Task: estimate the PBE0@PBE result for SnSiO4 (Pmma) (on the lattice of GeSiO4).
Answer: calculated band gap 6.4 eV

Task: estimate the DFT (PBE) result for MoCr₂Sn₆ (#21).
Answer: calculated band gap 0.0 eV

Q: What does hybrid DFT (HSE06) give for TiSi₅N₈ (#82)?
A: The calculated band gap is 4.3 eV.

Task: estimate the HSE06+D3(BJ)-ATM result for ZnTe (#186).
Answer: calculated band gap 2.1 eV
When ZnTe (F-43m) is measured, the band gap is 2.26 eV (bulk).

Q: What does DFT (PBEsol) give for VTaO₄ (#119) (opposite spins on successive (110) layers)?
A: The calculated band gap is 0.0 eV.

Task: estimate the DFT (PBE) result for 2H-WTe₂ ((0001)-plane biaxial strain: +1.6%).
Answer: calculated band gap 0.8 eV
When WTe2 (1T' monolayer, Pmn21) is measured, the band gap is 0.06 eV (monolayer, film, doped, ARPES).

Task: estimate the HSE06@PBE result for AgNO₂ (#44) (+2.4% uniaxial strain parallel to [100]).
Answer: calculated band gap 2.9 eV

Task: estimate the RPBE result for a 2D form of RuMnCl₆ (remark: doubtful).
Answer: calculated band gap 0.3 eV

Task: estimate the AM05 result for NbCrAlC (#187).
Answer: calculated band gap 0.0 eV

Task: estimate the DFT (PBEsol) result for Ta2AsP (P-6m2) (+3% uniaxial strain along [11-20]).
Answer: calculated band gap 0.0 eV

Task: estimate the AM05 result for ordered Li₀.₅Cs₀.₅Br (#123).
Answer: calculated band gap 2.9 eV

Task: estimate the B3LYP result for Cu2InGaO4 (P2/m) (-3% uniaxial strain along [100], other dimensions held).
Answer: calculated band gap 2.7 eV